DFT results

r²SCAN run on PtFeCo3Ni3 (P4mm) finished: net magnetization = 1.38 μB per atom
GGA-PBEsol run on GaInO3 (R3m) finished: hole effective mass m_h* harmonically averaged over directions = 2.291 m_0
GGA-PBEsol run on Co2PtNi2 (R-3m), ε_biax = -0.8% in the (0001) plane finished: lattice constant a = 2.550 Å, cell parameter along the c axis = 30.68 Å, density = 12.40 g/cm3, average nearest-neighbor distance = 2.451 Å, shortest Pt–neighbor distance in the first coordination shell = 2.550 Å, first-shell Pt bond distance (max.) = 2.640 Å
r²SCAN run on Fe4B3C3O15 (R3) finished: maximum site-projected spin moment = 4.030 μB
PBE+D2 run on beta-NiAl, 8 GPa finished: volume = 11.2 Å3/atom [experimental value: NiAl (Pm-3m) at ambient pressure: volume 11.96 Å³/atom (diffraction)]
PET-OMAD-S (machine-learned potential) run on MgGeC2N4 (C2/m) finished: bulk modulus B_0 = 95 GPa
SevenNet-l3i5 (machine-learned potential) run on HgMg3S3Te (Cm) finished: G_Hill = 15.99 GPa, Young's modulus E in the Hill approximation = 42.96 GPa
GGA-PBE run on antiperovskite Sc3AlC finished: polycrystalline longitudinal sound velocity = 8.216 km s⁻¹, v_t (polycrystal) = 5.157 km s⁻¹, elastic Debye temperature θ_D = 640.7 K